First-principles data

r2SCAN meta-GGA gives RaRbF6 in Pm-3, No. 200 (-1% strain applied along the [001] axis) a lowest optical-branch frequency at the BZ center (negative for an imaginary mode) of 70.85 cm^-1.
TASK predicts that ZnCuAgSiSe4 in I-4, No. 82 has a theoretical E_g^dir of 1.395 eV.
r2SCAN meta-GGA gives Be2Hg2ZnS5 in I-4m2 (-1.2% uniaxial strain along [110]) a strain energy per atom of 0.509 meV per atom and a σ_uniaxial (tensile > 0) of -0.686 GPa.
DFT (PBEsol) predicts that GaRh2Mn in Fm-3m, No. 225 (+1.5% strain applied along the [001] axis) has a density of states within about 0.2 eV of the Fermi energy of 0.626 states/eV per atom, an average band velocity magnitude at E_F of 2.179 10⁵ m/s, a spin polarization ratio near the Fermi energy of 86.47 %, a highest spin magnetic moment among all atomic sites of 3.418 μ_B, a strain energy per atom of 1.720 meV per atom and a σ_uniaxial (tensile > 0) of 2.616 GPa.
DFT-LDA gives YPdAs in F-43m a bulk modulus B_0 of 114 GPa.
DFT (PBEsol) gives NbCuF6 in Fm-3m, No. 225 (remark: doubtful) an average ε_∞ of 4.566 and a mean long-wavelength refractive index of 2.137.
r2SCAN meta-GGA gives In3GaCu2 in P-4m2, No. 115 a density of states within about 0.2 eV of the Fermi energy of 0.320 states/eV per atom, a Drude ħω_p (rms average over x, y and z) of 8.115 eV, an ab-plane unscreened plasma frequency of 8.174 eV, an unscreened plasma frequency along c of 7.996 eV, an orientationally averaged ρλ figure of merit of 9.680 10⁻¹⁶ Ω m² and a product of resistivity and electron mean free path in the ab plane of 9.565 10⁻¹⁶ Ω m².
DFT (PBEsol) gives SiGe in P-6m2, No. 187 a volume per atom of 21.2 Å3/atom.
DFT (PBEsol) predicts that CsBeP in P4/nmm has an electron effective mass of 0.22 m0.
HSE06 hybrid DFT gives Cu4FeS4 in I-42m, No. 121 (at 3 GPa) a volume per atom of 16.6 Å3/atom.
DD-RSH-CAM predicts that MgAl2S4 (magnesium thioaluminate) in P-42m, No. 111 has a theoretical VBM–CBM gap of 4.90 eV. In the lab, MgAl2S4 (Pnma) shows an optical gap of 4.33 eV (at 13 K, by optical absorption, on a single crystal).
HISS+SOC predicts that AgAu2Al in Cm (on the lattice of MgAu2Al) has a theoretical VBM–CBM gap of 0.00 eV.
DFT (PBEsol) gives Mo3CP2 in R32, No. 155 a bulk modulus B_0 of 268 GPa.
r2SCAN meta-GGA predicts that Mo2ZrHf in P4/mmm, No. 123 has a density of states within about 0.2 eV of the Fermi energy of 1.624 states/eV per atom, an average band velocity magnitude at E_F of 4.110 10⁵ m/s, a Drude ħω_p (rms average over x, y and z) of 7.794 eV, an ab-plane unscreened plasma frequency of 7.715 eV, an unscreened plasma frequency along c of 7.949 eV and an orientationally averaged ρλ figure of merit of 4.422 10⁻¹⁶ Ω m².
r2SCAN meta-GGA gives Cu2SiO4 in I-42d, No. 122 (+1.6% biaxial strain in (001), no Poisson relaxation) (remark: without LO-TO splitting) a maximum zone-center phonon frequency (no LO-TO splitting) of 870 cm^-1.
DFT-LDA predicts that Zn5SSe4 in I-4m2, No. 119 has a theoretical E_g^dir of 1.147 eV. In the lab, ZnS0.2Se0.8 (P63mc) shows a band gap of 2.84 eV (nanostructure, UV-vis absorption edge).
r2SCAN meta-GGA gives NiTe (nickel(II) telluride) in Cmcm, No. 63 (in the PtTe lattice) a nearest-neighbor distance averaged over all atoms of 2.513 Å and an average Ni-site bond length (6 nearest neighbors) of 2.636 Å.
SevenNet-0 (machine-learned potential) predicts that MgKN3O6 in R3, No. 146 has a bulk modulus B_0 of 22 GPa.
DFT (PBEsol) predicts that Zr4GeSn3 in P-43m, No. 215 has a lowest optical-branch frequency at the BZ center (negative for an imaginary mode) of -42.06 cm^-1.
HSE06 hybrid DFT gives AuGeAs in R3m, No. 160 (in the AuSiAs lattice) a theoretical VBM–CBM gap of 0.85 eV.
DD-r²SCANH predicts that Mg3BN3 (magnesium boron nitride) in P4/mmm, No. 123 (+1.2% strain applied along the [001] axis) has a theoretical VBM–CBM gap of 2.06 eV.
HSE06+D3(BJ) predicts that Ga2In2Se3Te in Cm, No. 8 has a theoretical VBM–CBM gap of 1.17 eV.
DFT (PBEsol) predicts that BiCu2Ag in Pmmn, No. 59 has a bulk modulus B_0 of 87 GPa.
rVV10 predicts that Mg5SSe4 in Immm, No. 71 (+1.2% strain applied along the [010] axis) has a theoretical VBM–CBM gap of 1.72 eV.